Simulation summary

| formula | space group | system | observed | theory | remark | result |
|---|---|---|---|---|---|---|
| CaPdSe2O6 | No. 15 | - | - | r2SCAN | - | formation energy per atom -1.40 eV/atom |
| AuS | C2/m | - | - | PBEsol+D3(BJ) | doubtful: it relaxed to a cell whose proportions differ from the given one's by over 8% | energy difference ΔE with respect to the P21/c phase -4.11 meV per atom |
| HfMnRhIr | No. 111 | - | - | PBEsol | - | density of electronic states g(E) within roughly 0.4 eV on either side of the Fermi level 0.519 states/eV per atom; spin polarisation in the vicinity of the Fermi level -5.19 %; maximum spin magnetic moment on a single atom 3.761 μ_B |
| PbMgSe2 | No. 59 | +1.5% shear deformation between [010] and [100] | - | rev-vdW-DF2 | - | elastic strain energy 0.795 meV per atom; shear stress 0.586 GPa |
| Ti2NbSnS8 | P2/m | - | - | MACE-MPA-0 (machine-learned potential) | doubtful: it includes the strain energy of another functional's geometry | formation energy per atom -0.94 eV/atom |
| La4GeP2Se | No. 2 | - | - | SG4 | doubtful: it includes the strain energy of another functional's geometry | formation energy per atom -1.48 eV/atom |
| CaCo3V4O12 | No. 204 | - | - | BEEF-vdW | - | maximum spin magnetic moment on a single atom 1.515 μ_B |
| PbZrS3 | No. 221 | - | - | PBEsol | - | VRH shear modulus G 29.46 GPa; E_Hill 78.90 GPa; second-order elastic constant C11 155.6 GPa; second-order elastic constant C12 44.67 GPa; second-order elastic constant C44 18.74 GPa |
| LiSbSe2 | No. 166 | - | - | LDA | - | formation energy per atom -0.65 eV/atom |
| VMo3S7Se | No. 8 | - | - | HSE06+D3(BJ) | - | density of electronic states g(E) within roughly 0.4 eV on either side of the Fermi level 0.195 states/eV per atom |
| Ni2CoPb | No. 216 | constrained to the Ni2CoSn lattice | - | PBEsol | - | mean carrier speed at the Fermi energy 2.153 10⁵ m/s |
| MnGe4S5 | No. 79 | moments aligned ferromagnetically | - | rev-vdW-DF2 | - | net magnetic moment μ 0.50 μB/atom |
| cubic trivanadium silicide | - | - | volume 13.30 Å³/atom (diffraction) | PET-OMat-S (machine-learned potential) | - | average volume per atom 13.0 Å³ per atom |
| Sn4SiGe3 | R3m | - | - | HSE06 | doubtful: it includes the strain energy of another functional's geometry | formation energy per atom 0.12 eV/atom |
| BST50 | No. 160 | - | - | r2SCAN | doubtful | harmonic mean of the directional hole effective masses 1.200 m₀ |
| Mg2Ti2Ir2InAl | P-4m2 | +1% biaxial strain in the (001) plane | - | HSE06 | - | strong-absorption onset (α = 10 μm⁻¹) 1.946 eV; reflectance at 589 nm 50.23 %; index of refraction at 589 nm 5.674; absorption index k at 589 nm 1.029; index of refraction at 193 nm 1.919; absorption index k at 193 nm 2.790 |
| BaIrSiO6 | No. 149 | - | - | SevenNet-l3i5 (machine-learned potential) | - | lowest zone-centre optic mode frequency (negative when imaginary) 84.98 cm-1 |
| AsS3F | Pc | - | - | HSE06+D3 | doubtful | effective mass of electrons 1.05 m₀ |
| YBO2Se | Cmc21 | +1.2% uniaxial strain along [010] | - | B1WC | - | calculated minimum direct energy gap 3.876 eV |
| Mn3GeTe4 | I-42m | - | - | PET-OMat-S (machine-learned potential) | not the ground state | VRH shear modulus G 10.55 GPa; E_Hill 27.88 GPa; second-order elastic constant C11 39.01 GPa; second-order elastic constant C12 19.32 GPa; second-order elastic constant C13 19.72 GPa; second-order elastic constant C33 38.72 GPa |
| IrPd3Ni | No. 8 | - | - | LDA | - | density of electronic states g(E) within roughly 0.2 eV on either side of the Fermi level 1.739 states/eV per atom; maximum spin magnetic moment on a single atom 0.003 μ_B |
| C12H16CdN2O8 | No. 12 | at 6 GPa | C12H16CdN2O8 (C2/m) at ambient pressure: volume 9.86 Å³/atom (293 K, diffraction) | r²SCAN+D3(BJ)-ATM | - | average volume per atom 7.9 Å³ per atom |
| Nb2Sn | No. 139 | - | - | LDA | - | average volume per atom 18.2 Å³ per atom |
| Au8Mg3 | No. 12 | - | - | HSE06 | - | average volume per atom 17.4 Å³ per atom |